First-principles data

[PET-OMat-S (machine-learned potential)] hexagonal SeSr3Te2 [P-6m2, #187]: Hill shear modulus = 19.37 GPa, polycrystalline Young's modulus (Hill) = 48.81 GPa, elastic constant C11 = 56.03 GPa, elastic constant C12 = 22.20 GPa, elastic constant C13 = 18.95 GPa, elastic constant C33 = 73.89 GPa
[PBE] CsCl-type AlIr: Hill shear modulus = 88.96 GPa, polycrystalline Young's modulus (Hill) = 236.4 GPa, elastic constant C11 = 299.7 GPa, elastic constant C12 = 194.9 GPa, elastic constant C44 = 126.8 GPa
[PBE] Cd2STe [R3m]: Hill shear modulus = 14.25 GPa, polycrystalline Young's modulus (Hill) = 38.30 GPa, elastic constant C11 = 63.58 GPa, elastic constant C12 = 30.11 GPa, elastic constant C13 = 27.41 GPa, elastic constant C33 = 70.72 GPa
[Tersoff (force field)] 4H-Ge: Hill shear modulus = 58.07 GPa, polycrystalline Young's modulus (Hill) = 138.8 GPa, elastic constant C11 = 156.7 GPa, elastic constant C12 = 39.43 GPa, elastic constant C13 = 31.25 GPa, elastic constant C33 = 164.9 GPa [measured: Ge (Fd-3m): shear modulus = 54.8 GPa, Young's modulus = 141 GPa (single crystal)]
[MACE-MPA-0 (machine-learned potential)] tetragonal Ca2Cl2O2Zn [I4/mmm, #139]: Hill shear modulus = 29.00 GPa, polycrystalline Young's modulus (Hill) = 75.59 GPa, elastic constant C11 = 135.4 GPa, elastic constant C12 = 83.51 GPa, elastic constant C13 = 40.93 GPa, elastic constant C33 = 58.13 GPa
[MACE-MPA-0+D3(BJ) (machine-learned potential)] cubic CaO4S [F-43m, #216]: Hill shear modulus = 4.42 GPa, polycrystalline Young's modulus (Hill) = 12.83 GPa, elastic constant C11 = 47.77 GPa, elastic constant C12 = 43.02 GPa, elastic constant C44 = 6.68 GPa [measured: CaO4S (anhydrite, Cmcm): shear modulus = 34 GPa, Young's modulus = 79 GPa]
[PET-OMat-S (machine-learned potential)] hexagonal CuInSn2 [P-6m2, #187]: Hill shear modulus = 11.85 GPa, polycrystalline Young's modulus (Hill) = 33.16 GPa, elastic constant C11 = 70.14 GPa, elastic constant C12 = 50.30 GPa, elastic constant C13 = 47.25 GPa, elastic constant C33 = 65.71 GPa
[PBE] InGaNAs [R3m]: Hill shear modulus = 34.70 GPa, polycrystalline Young's modulus (Hill) = 90.35 GPa, elastic constant C11 = 130.5 GPa, elastic constant C12 = 53.03 GPa, elastic constant C13 = 40.33 GPa, elastic constant C33 = 156.5 GPa
[SevenNet-0 (machine-learned potential)] monoclinic Ge2O8SnZr [P2/m, #10]: Hill shear modulus = 97.27 GPa, polycrystalline Young's modulus (Hill) = 250.4 GPa
[GFN1-xTB (tight binding)] CuPt-ordered AsGa2P [R3m, #160]: Hill shear modulus = 34.13 GPa, polycrystalline Young's modulus (Hill) = 86.70 GPa, elastic constant C11 = 114.6 GPa, elastic constant C12 = 41.58 GPa, elastic constant C13 = 33.30 GPa, elastic constant C33 = 120.4 GPa
[PET-MAD-S 1.6 (machine-learned potential)] HfTiNbN3 [P3m1]: Hill shear modulus = 126.6 GPa, polycrystalline Young's modulus (Hill) = 320.7 GPa, elastic constant C11 = 375.6 GPa, elastic constant C12 = 118.9 GPa, elastic constant C13 = 176.9 GPa, elastic constant C33 = 366.7 GPa
[PET-OMat-S (machine-learned potential)] rock-salt BaO [Fm-3m]: Hill shear modulus = 37.26 GPa, polycrystalline Young's modulus (Hill) = 94.45 GPa, elastic constant C11 = 120.2 GPa, elastic constant C12 = 41.50 GPa, elastic constant C44 = 35.94 GPa, Voigt-Reuss-Hill Poisson ratio ν_VRH = 0.268 [measured: shear modulus = 36 GPa (298 K), C11 = 121 GPa (rocksalt), C12 = 50 GPa, C44 = 34.4 GPa (rocksalt), Poisson's ratio = 0.282 (rock salt, 280 K, adiabatic, Hill average of single-crystal constants, ultrasonic pulse)]
[PBE] Nb2Se5 [C2/m]: Hill shear modulus = 9.34 GPa, polycrystalline Young's modulus (Hill) = 24.55 GPa
[SevenNet-l3i5 (machine-learned potential)] monoclinic Cd5O7Zn2 [C2/m, #12]: Hill shear modulus = 42.13 GPa, polycrystalline Young's modulus (Hill) = 114.3 GPa, Voigt-Reuss-Hill Poisson ratio ν_VRH = 0.356, longitudinal sound velocity vl (polycrystalline) = 5.011 km s⁻¹, transverse acoustic velocity vT in polycrystalline form = 2.369 km s⁻¹, Debye temperature from elastic wave velocities = 340.0 K
[vdW-DF-C09] R8 Si [R-3, #148]: Hill shear modulus = 63.22 GPa, polycrystalline Young's modulus (Hill) = 150.9 GPa, ΔE relative to Cmcm = -8.31 meV per atom, Voigt-Reuss-Hill Poisson ratio ν_VRH = 0.193, empirically estimated Vickers hardness = 9.546 GPa, longitudinal sound velocity vl (polycrystalline) = 8.075 km s⁻¹ [measured: Si (Fd-3m): shear modulus = 68.1 GPa (Voigt average of single-crystal constants), Young's modulus = 163 GPa, Vickers hardness = 12 GPa, longitudinal speed of sound = 9 km/s (293 K); Si (cubic, Fd-3m): Poisson's ratio = 0.28]
[PBE] PbFCl-type ILaO: Hill shear modulus = 10.22 GPa, polycrystalline Young's modulus (Hill) = 24.63 GPa, elastic constant C11 = 86.61 GPa, elastic constant C12 = 16.98 GPa, elastic constant C13 = 2.06 GPa